{"compound": "Sc2Te3", "space_group": "C2/m", "method": "PET-MAD-S 1.6 (machine-learned potential)", "G_Hill [GPa]": 28.49, "Hill Young's modulus EH [GPa]": 69.12, "isotropic Poisson ratio (VRH)": 0.213, "polycrystalline longitudinal sound velocity [km s⁻¹]": 3.874, "vt (polycrystal) [km s⁻¹]": 2.339, "elastic Debye temperature θD [K]": 247.4}
{"compound": "fcc La", "space_group": "Fm-3m", "measured": "C11 34.5 GPa (fcc, single crystal, 298 K, metastable fcc phase), C12 20.4 GPa (fcc, single crystal, 298 K, metastable fcc phase), C44 18 GPa (fcc, single crystal, 298 K, metastable fcc phase), Poisson's ratio 0.28 (fcc, polycrystal, derived from measured elastic moduli); La (4-layer polytype, P63/mmc): shear modulus 14.3 GPa (CRC handbook value), Young's modulus 36.6 GPa (CRC handbook value)", "method": "MACE-MPA-0 (machine-learned potential)", "G_Hill [GPa]": 16.61, "Hill Young's modulus EH [GPa]": 40.20, "single-crystal elastic constant C11 [GPa]": 36.63, "single-crystal elastic constant C12 [GPa]": 16.38, "single-crystal elastic constant C44 [GPa]": 23.14, "isotropic Poisson ratio (VRH)": 0.210}
{"compound": "B₅P₂AsSb₂", "space_group": "C2", "method": "PET-MAD-S 1.6 (machine-learned potential)", "G_Hill [GPa]": 117.5, "Hill Young's modulus EH [GPa]": 273.3, "isotropic Poisson ratio (VRH)": 0.163, "theoretical Vickers hardness (Hv, empirical model) [GPa]": 17.75, "polycrystalline longitudinal sound velocity [km s⁻¹]": 7.613, "vt (polycrystal) [km s⁻¹]": 4.833}
{"compound": "Sc3RuPt2", "space_group": "P4/mmm", "method": "PET-OMAD-S (machine-learned potential)", "G_Hill [GPa]": 55.17, "Hill Young's modulus EH [GPa]": 146.4, "single-crystal elastic constant C11 [GPa]": 207.9, "single-crystal elastic constant C12 [GPa]": 108.6, "single-crystal elastic constant C13 [GPa]": 110.9, "single-crystal elastic constant C33 [GPa]": 192.1}
{"compound": "SrCa4MgO6", "space_group": "C2/m", "method": "SevenNet-l3i5+D3(BJ) (machine-learned potential)", "G_Hill [GPa]": 68.30, "Hill Young's modulus EH [GPa]": 168.4, "ω_max(Γ) of the simulation cell [cm^-1]": 487.0, "mixing enthalpy with respect to C2/m SrCa₅O₆ and C2/m SrMg₅O₆ [meV/atom]": 35.87, "isotropic Poisson ratio (VRH)": 0.233, "polycrystalline longitudinal sound velocity [km s⁻¹]": 7.241}
{"compound": "Ca₃Mg₄", "space_group": "P6₃/m", "method": "MEAM (force field)", "G_Hill [GPa]": 5.94, "Hill Young's modulus EH [GPa]": 16.73, "single-crystal elastic constant C11 [GPa]": 38.69, "single-crystal elastic constant C12 [GPa]": 32.74, "single-crystal elastic constant C13 [GPa]": 18.42, "single-crystal elastic constant C33 [GPa]": 54.76}
{"compound": "Mo₃W₅Cr", "space_group": "Imm2", "method": "PET-OMat-S (machine-learned potential)", "G_Hill [GPa]": 127.0, "Hill Young's modulus EH [GPa]": 329.6, "ω_max(Γ) of the simulation cell [cm^-1]": 268.9, "mixing enthalpy with respect to I4/mmm Mo₈Cr and I4/mmm W₈Cr [meV/atom]": -9.280, "isotropic Poisson ratio (VRH)": 0.298, "polycrystalline longitudinal sound velocity [km s⁻¹]": 5.437}
{"compound": "Fe₆GaGe", "space_group": "Fm-3m", "method": "PET-OMat-S (machine-learned potential)", "G_Hill [GPa]": 64.02, "Hill Young's modulus EH [GPa]": 166.7, "ω_max(Γ) of the simulation cell [cm^-1]": 304.5, "mixing enthalpy with respect to Pm-3m Fe₃Ge and Pm-3m Fe₃Ga [meV/atom]": -3.954, "isotropic Poisson ratio (VRH)": 0.302, "polycrystalline longitudinal sound velocity [km s⁻¹]": 5.250}